{"compound": "Ge2Y2O5", "space_group": "P-3m1", "method": "rVV10", "heat of formation [eV atom⁻¹]": -2.33}
{"compound": "TaMo", "space_group": "Cmmm", "system": "-0.8% biaxial strain in the (001) plane", "method": "r2SCAN", "D(E) averaged from about 0.2 eV below to about 0.2 eV above EF [states/eV per atom]": 0.701, "average electron speed at the Fermi level [10⁵ m/s]": 6.695}
{"compound": "PdFe", "space_group": "Pm-3m", "method": "PBE", "remark": "not the ground state", "volume per atom [Å³/atom]": 14.2}
{"compound": "Hf6CN5", "space_group": "P-3m1", "system": "+1% [1-100] uniaxial strain", "method": "LDA", "D(E) averaged from about 0.4 eV below to about 0.4 eV above EF [states/eV per atom]": 0.276}
{"compound": "Mn3Co3GaGe", "space_group": "P4mm", "system": "-1% [001] uniaxial strain", "method": "PBEsol", "D(E) averaged from about 0.2 eV below to about 0.2 eV above EF [states/eV per atom]": 0.875, "spin polarisation near the Fermi level [%]": 6.48, "maximum spin magnetic moment on a single atom [μB]": 2.236, "strain energy [meV/atom]": 0.144, "tension-positive uniaxial stress [GPa]": -0.337}
{"compound": "ordered Cd0.8Hg0.2S", "space_group": "I-4m2", "method": "r2SCAN", "calculated Eg (direct) [eV]": 0.889}
{"compound": "Rb2GeS3", "space_group": "C2/m", "system": "-1% biaxial strain in the (100) plane", "method": "PBEsol", "calculated VBM–CBM gap [eV]": 2.17}
{"compound": "Ba2Co6P5", "space_group": "I4/mmm", "method": "PBE", "heat of formation [eV atom⁻¹]": -0.79}
{"compound": "2H-copper aluminum oxide", "observed": "volume = 9.99 Å³/atom (diffraction)", "method": "AM05", "volume per atom [Å³/atom]": 9.9}
{"compound": "ordered W0.5Mo0.5SSe", "space_group": "P3m1", "method": "optB88-vdW", "compression modulus [GPa]": 55}
{"compound": "ScCdInO4", "space_group": "Imma", "system": "+1.5% [100] uniaxial strain", "method": "PBE", "cell parameter a [angstrom]": 6.570, "cell length b [angstrom]": 6.540, "c [angstrom]": 9.165, "density [g/cm^3]": 5.670, "mean NN distance [angstrom]": 2.171, "shortest In–neighbor distance in the first coordination shell [angstrom]": 2.206}
{"compound": "SiGeO4", "space_group": "P1", "system": "at 4 GPa", "method": "r2SCAN", "electron effective mass [m0]": 0.54}
{"compound": "C36 Laves phase NbCo2", "method": "PBEsol", "D(E) averaged from about 0.4 eV below to about 0.4 eV above EF [states/eV per atom]": 1.498}
{"compound": "aluminum nitride (AlN)", "method": "PBE", "electron effective mass [m0]": 0.29}
{"compound": "WMoO6", "space_group": "P21/m", "system": "+1% biaxial strain in the (001) plane", "method": "rev-vdW-DF2", "cell parameter a [angstrom]": 3.879, "cell length b [angstrom]": 3.775, "c [angstrom]": 13.99, "density [g/cm^3]": 6.093, "mean NN distance [angstrom]": 1.790, "shortest O–neighbor distance in the first coordination shell [angstrom]": 1.684}
{"compound": "Ba2TiPbO6", "space_group": "P4/mmm", "method": "SCAN", "volume per atom [Å³/atom]": 14.2}
{"compound": "Mn3SnC", "space_group": "Pm-3m", "system": "+2.4% (111) biaxial strain", "observed": "unstrained Mn3SnC (cubic antiperovskite, Pm-3m): a = 3.994 Å (300 K, powder XRD)", "method": "PBEsol", "cell parameter a [angstrom]": 3.880, "density [g/cm^3]": 8.414, "mean NN distance [angstrom]": 2.093, "shortest Mn–neighbor distance in the first coordination shell [angstrom]": 1.940, "longest Mn bond length in the first coordination shell [angstrom]": 1.940, "perpendicular strain ε⊥ along the (111) normal [%]": -1.920}
{"compound": "BeCo2O3", "space_group": "Imm2", "method": "PBE", "remark": "not the ground state", "calculated VBM–CBM gap [eV]": 0.00}
{"compound": "ordered Ba0.5Ca0.5SnO3", "space_group": "Pm", "method": "SevenNet-l3i5 (machine-learned potential)", "volume per atom [Å³/atom]": 14.2}
{"compound": "WMo3S8", "space_group": "P-6m2", "system": "+1.5% uniaxial strain along [11-20]", "method": "PET-OMat-S+D3(BJ) (machine-learned potential)", "strain energy [meV/atom]": 2.278, "tension-positive uniaxial stress [GPa]": 2.806}
{"compound": "ordered Si0.5Ge0.25Sn0.25", "space_group": "P3m1", "system": "-1.5% [11-20] uniaxial strain", "method": "LDA", "calculated VBM–CBM gap [eV]": 0.00}
{"compound": "FeNi3", "space_group": "Pmmm", "method": "PBE", "density [g/cm^3]": 8.676, "mean NN distance [angstrom]": 2.488, "cell parameter a [angstrom]": 2.496, "cell length b [angstrom]": 3.542, "c [angstrom]": 5.021, "average Fe-site bond length (12 nearest neighbors) [angstrom]": 2.509}
{"compound": "ε-iron monosilicide", "space_group": "P213", "system": "-4.5% [111] uniaxial strain", "observed": "unstrained FeSi (B20 (ε), P213): band gap = 0.05 eV", "method": "GW (G0W0@PBE)", "remark": "doubtful: the gap is so narrow that the bands may be crossed or inverted", "calculated VBM–CBM gap [eV]": 0.06}
{"compound": "BiSbSTe2", "system": "sheet", "method": "HSE06@PBE", "remark": "doubtful", "electron affinity (EA) [eV]": 3.96}
{"compound": "ordered W0.5Mo0.5Rh3", "space_group": "P-6m2", "method": "PBE", "D(E) averaged from about 0.2 eV below to about 0.2 eV above EF [states/eV per atom]": 0.819}
{"compound": "ordered PtRuGe0.5Si1.5", "space_group": "Pm", "system": "+3% (001) biaxial strain", "method": "rSCAN", "remark": "doubtful", "D(E) averaged from about 0.2 eV below to about 0.2 eV above EF [states/eV per atom]": 0.138}
{"compound": "double perovskite Ba2CoWO6", "system": "+0.75% (001) biaxial strain", "observed": "unstrained Ba2CoWO6 (Fm-3m): volume = 13.30 Å³/atom (diffraction)", "method": "PBEsol", "volume per atom [Å³/atom]": 13.0}
{"compound": "ScZnAlO4", "space_group": "R3m", "system": "+1% (0001) biaxial strain", "method": "rigid-ion Morse (force field)", "strain energy [meV/atom]": 1.955, "mean in-plane stress σ∥ (positive = tensile) [GPa]": 2.873}
{"compound": "orthorhombic lithium manganese(III) oxide", "system": "+0.5% (010) biaxial strain", "observed": "LiMnO2 (Pmmn): ordered moment = 3.69 μB (for Mn, at 11 K, by neutron diffraction, on a powder)", "method": "PBEsol", "maximum spin magnetic moment on a single atom [μB]": 3.383, "strain energy [meV/atom]": 0.310, "mean in-plane stress σ∥ (positive = tensile) [GPa]": 1.408}
{"compound": "CdAuP3", "space_group": "C2/m", "system": "-3% (010) biaxial strain", "method": "PBE+D3(BJ)", "density of states at the Fermi energy [states/eV per atom]": 0.226}
{"compound": "InNO4", "space_group": "P3221", "system": "-1% [11-20] uniaxial strain", "method": "SevenNet-0 (machine-learned potential)", "volume per atom [Å³/atom]": 11.1}
{"compound": "In3BAs4", "space_group": "Pm", "method": "PET-OMat-S (machine-learned potential)", "heat of formation [eV atom⁻¹]": 0.01}